{"compound": "2H delafossite copper aluminum oxide", "system": "-3% uniaxial strain along [1-100]", "method": "hybrid DFT (HSE06)", "calculated E_gap [eV]": 3.5}
{"compound": "HfSi", "space_group": "Fm-3m", "method": "vdW-DF3-opt2", "remark": "doubtful: it includes the strain energy of another functional's geometry", "ΔE (vs. Pnma phase) [meV/atom]": 240.9}
{"compound": "In3GaSb4Se4", "space_group": "Cm", "method": "HSE06+D3(BJ)", "volume per atom [Å³/atom]": 30}
{"compound": "Ba2PtCu", "space_group": "R3m", "method": "rSCAN", "near-Fermi-level density of states (DOS, window half-width ≈ 0.2 eV) [states/eV per atom]": 0.863, "Fermi-surface average of vF [10⁵ m/s]": 3.360}
{"compound": "SrZnF5", "space_group": "C2/c", "method": "DFT-PBEsol", "incompressibility [GPa]": 62}
{"compound": "In4N2PAs", "space_group": "Pm", "system": "+4.5% shear strain between [010] and [001]", "method": "DFT (r2SCAN)", "lowest ω_opt(Γ) (< 0 if imaginary) [cm-1]": 43.86}
{"compound": "Mn3Co4Pb", "space_group": "I4/mmm", "method": "r²SCAN+rVV10", "near-Fermi-level density of states (DOS, window half-width ≈ 0.2 eV) [states/eV per atom]": 0.826, "spin polarization ratio near the Fermi energy [%]": 38.23, "maximum atom-resolved spin moment [μ_B]": 3.574}
{"compound": "Cs2BaCl4", "space_group": "I4/mmm", "method": "r²SCAN+D4", "effective mass of electrons [m_e]": 0.47}
{"compound": "NaAgCdPbO4", "space_group": "I-4", "method": "hybrid DFT (HSE06)", "volume per atom [Å³/atom]": 17}
{"compound": "RbLiZnO2", "space_group": "C2/m", "method": "MACE-MPA-0 (machine-learned potential)", "incompressibility [GPa]": 48}
{"compound": "MgAcSiBr", "space_group": "R-3m", "system": "on the lattice of MgAcGeBr", "method": "r²SCAN+D3(BJ)", "mean nearest-neighbor separation [angstrom]": 2.958, "average distance from the Si site to its 7 nearest neighbors [angstrom]": 2.925}
{"compound": "Cd2SnGeAs4", "space_group": "I-42m", "method": "MS1", "volume per atom [Å³/atom]": 27}
{"compound": "Pd2CuSn", "space_group": "Fmmm", "method": "hybrid DFT (HSE06)", "near-Fermi-level density of states (DOS, window half-width ≈ 0.4 eV) [states/eV per atom]": 0.326}
{"compound": "BaSbAs", "space_group": "Amm2", "method": "rMS-RPBEl", "heat of formation [eV/atom]": -0.8}
{"compound": "Fr2MoAgBr6", "space_group": "Fm-3m", "method": "DFT-PBEsol", "lowest ω_opt(Γ) (< 0 if imaginary) [cm-1]": 28.93}
{"compound": "Mg2AgSb", "space_group": "Fm-3m", "method": "DFT-PBEsol", "volume per atom [Å³/atom]": 21}
{"compound": "HfGaAl", "space_group": "Pmma", "method": "PET-MAD-S 1.6 (machine-learned potential)", "volume per atom [Å³/atom]": 17}
{"compound": "YSc3C2Se2", "space_group": "P3m1", "method": "DFT-PBEsol", "remark": "without LO-TO splitting", "top zone-centre optical mode [cm-1]": 554}
{"compound": "cadmium iodide (CdI2)", "space_group": "R-3m", "method": "r²SCAN+rVV10", "volume per atom [Å³/atom]": 36, "lab value": "CdI2 (P3m1): volume = 35.47 Å³/atom (diffraction)"}
{"compound": "B4 magnesium selenide", "method": "PBEsol+D4", "lowest ω_opt(Γ) (< 0 if imaginary) [cm-1]": 52.45, "average ε∞": 4.755, "long-wavelength index of refraction (isotropic average)": 2.180, "refractive index difference ne − no": 0.031, "lab value": "MgSe (phase not stated): refractive index = 2.44 (at 589 nm); MgSe (rock salt, Fm-3m): electronic permittivity = 5.9"}
{"compound": "Zr2CoNi", "space_group": "P2_1/m", "system": "at 4 GPa", "method": "DFT (r2SCAN)", "volume per atom [Å³/atom]": 16}
{"compound": "Sn2Ta2O7", "space_group": "C2/m", "method": "DFT (r2SCAN)", "average ε∞": 5.623, "long-wavelength index of refraction (isotropic average)": 2.371}
{"compound": "SrCaLi2P2", "space_group": "P-3m1", "method": "DFT-PBEsol", "incompressibility [GPa]": 50}
{"compound": "Cu2InGaSe2Te2", "space_group": "C2", "system": "+3% biaxial strain in the (001) plane", "method": "DFT-PBEsol", "remark": "without LO-TO splitting", "top zone-centre optical mode [cm-1]": 200}
{"compound": "AuGa2AlAs4", "space_group": "I-42m", "method": "PET-OMAD-S (machine-learned potential)", "elastic stiffness coefficient c44 [GPa]": 24.06, "Poisson's ratio (Voigt–Reuss–Hill average)": 0.394, "polycrystalline P-wave velocity [km s⁻¹]": 3.840, "vt (polycrystal) [km s⁻¹]": 1.603, "Debye characteristic temperature from elastic data [K]": 190.0}
{"compound": "Ti2CuAl", "space_group": "P4/mmm", "method": "HSE03", "remark": "without LO-TO splitting", "top zone-centre optical mode [cm-1]": 349}
{"compound": "CoPd7", "space_group": "Fm-3m", "method": "DFT-PBEsol", "maximum atom-resolved spin moment [μ_B]": 2.164, "Poisson's ratio (Voigt–Reuss–Hill average)": 0.345, "polycrystalline P-wave velocity [km s⁻¹]": 5.039, "vt (polycrystal) [km s⁻¹]": 2.449, "Debye characteristic temperature from elastic data [K]": 338.5}
{"compound": "Mn4HgSeTe4", "space_group": "I-4", "system": "on the lattice of Cd4HgSeTe4", "method": "WC", "magnetic moment per atom [Bohr magnetons per atom]": 2.0}
{"compound": "ScTa5", "space_group": "P-62m", "method": "LAK", "near-Fermi-level density of states (DOS, window half-width ≈ 0.2 eV) [states/eV per atom]": 0.995}
{"compound": "WRh4Al3", "space_group": "P4/mmm", "method": "DFT-PBEsol", "heat of formation [eV/atom]": -0.8}
{"compound": "TiAg2", "space_group": "P4/nmm", "method": "DFT (r2SCAN)", "lowest ω_opt(Γ) (< 0 if imaginary) [cm-1]": 59.25}
{"compound": "K2TlTaSe4", "space_group": "I-42m", "system": "-3.6% biaxial strain in the (001) plane, other dimensions held", "method": "DFT (r2SCAN)", "remark": "without LO-TO splitting", "top zone-centre optical mode [cm-1]": 274}